Calculated properties

vacancy-ordered double perovskite K2PtBr6 in Fm-3m (+1.5% biaxial strain in the (001) plane) was studied in LDA (remark: doubtful), where its low-frequency dielectric constant equals 10.
Within PBE+D3(BJ), WO3 in Ama2 (on the lattice of CrO3) is found to have a low-frequency dielectric constant of 6. Measurements on unstrained WO3 (P21/c) find a static permittivity of 300.
AlGaIn2N4 in Cm was studied in PBEsol (remark: doubtful), where its low-frequency dielectric constant equals 12.
Within PBE+D3(BJ), MoWS4 in P-6m2 (+2% uniaxial strain along [1-100], other dimensions held) is found to have a low-frequency dielectric constant of 12.
Within PBE, wurtzite BeS in P63mc is found to have a low-frequency dielectric constant of 7.
Within PBEsol, elpasolite YNaCs2F6 in Fm-3m is found to have a low-frequency dielectric constant of 9.
ZrHf3O8 in Amm2 (+2% uniaxial strain along [001]) was studied in PBEsol, where its low-frequency dielectric constant equals 79.
Within PBEsol, Na2Sb2TeSe3 in Pm (-1% biaxial strain in the (001) plane) (remark: doubtful) is found to have a low-frequency dielectric constant of 52.
Within PBE, ZnCdTe2 in P-4m2 (-1% biaxial strain in the (001) plane) (remark: doubtful) is found to have a low-frequency dielectric constant of 13.
Within PBE, Li3Sb in Fm-3m (+1.2% biaxial strain in the (111) plane) is found to have a low-frequency dielectric constant of 25.
Within PBE, Si2N2O in Cmc21 (+3% uniaxial strain along [010], other dimensions held) is found to have a low-frequency dielectric constant of 6. Experiment gives unstrained Si2N2O (orthorhombic, Cmc21) a static permittivity of 6.1 (ceramic, sintered with Li2O additive).
wurtzite CdS in P63mc (-1.2% biaxial strain in the (0001) plane) was studied in PBEsol (remark: doubtful), where its low-frequency dielectric constant equals 9. In experiments on unstrained CdS (P63mc), the static permittivity is 9.02 (single crystal, 300 K, component for shear acoustic mode).
Within PBEsol, Mg3ZnO4 in Pm-3m is found to have a low-frequency dielectric constant of 13.
Cs4Br3Cl in Im-3m was studied in r2SCAN+D4, where its low-frequency dielectric constant equals 8.
LiBr in Fm-3m (on the lattice of LiCl) was studied in PBE, where its low-frequency dielectric constant equals 8. Measurements on unstrained LiBr (NaCl type, Fm-3m) find a static permittivity of 13.2 (infrared reflectivity oscillator fit).
Within PBEsol, TiZrPb2O6 in P4mm (-3% uniaxial strain along [110]) is found to have a low-frequency dielectric constant of 118. Experimentally, PbZr0.5Ti0.5O3 (tetragonal perovskite, mainly c-axis oriented, slight rhombohedral content, P4mm) has a static permittivity of 250 (film, along c, 300 K, LCR meter).
Within PBE, InScYN3 in P3m1 is found to have a low-frequency dielectric constant of 51.
Within r2SCAN, MgCa3LiB3N6 in R-3m (+3.6% biaxial strain in the (0001) plane) is found to have a low-frequency dielectric constant of 24.
rock salt CsCl (at 3 GPa) was studied in PBEsol, where its low-frequency dielectric constant equals 5. Measurements on CsCl (Pm-3m) at ambient pressure find a static permittivity of 7.2 (infrared reflectivity oscillator fit).
Within PBEsol, GaAlB2N4 in Amm2 (-1% uniaxial strain along [001]) is found to have a low-frequency dielectric constant of 10.
Within PBEsol, 2H-AlP (-1% uniaxial strain along [1-100]) is found to have a low-frequency dielectric constant of 11. In the lab, unstrained AlP (F-43m) shows a static permittivity of 9.8 (300 K).
Within PBEsol, Zn6SSe5 in R3 is found to have a low-frequency dielectric constant of 10.
Within PBEsol, AlGa2N3 in Immm (-2% uniaxial strain along [100]) is found to have a low-frequency dielectric constant of 37.
Within PBEsol, YLaO3 in P21/m is found to have a low-frequency dielectric constant of 21. In experiments on YLaO3 (Pnma), the static permittivity is 29 (film, La2O3 and Y2O3 combined 1:1).